{"formula": "Sn2Pt2S2Te5Se", "sg": "Cm", "xc": "DFT (r2SCAN)", "remark": "doubtful: it relaxed to a cell whose proportions differ from the given one's by over 8%", "lowest zone-center optical phonon frequency (negative if imaginary) [cm-1]": 55.50}
{"formula": "gamma′-trinickel aluminide", "sg": "Pm-3m", "case": "(001) plane strained biaxially by -0.8%", "xc": "r2SCAN+rVV10", "DOS near EF (about ±0.2 eV) [states/eV per atom]": 0.546, "⟨vF⟩ [10⁵ m/s]": 3.196, "near-EF spin polarization [%]": -62.04, "largest local magnetic moment (spin contribution) [μ_B]": 0.348, "energy difference ΔE with respect to the unstrained lattice [meV per atom]": 1.119, "direction-averaged in-plane stress σip (positive for tension) [GPa]": -2.094, "observed": "unstrained Ni3Al (cubic Cu3Au type (L1_2), Pm-3m): ordered moment = 0.075 μB (for Ni, magnetisation)"}
{"formula": "ordered YSc0.5In0.5N2", "sg": "Cmmm", "case": "-2% uniaxial strain parallel to [010]", "xc": "hybrid DFT (HSE06)", "mean atomic volume [Å^3/atom]": 13.2}
{"formula": "Mg2Se3Sr", "sg": "Immm", "xc": "DD-r2SCANH", "calculated direct gap Eg,dir [eV]": 3.444}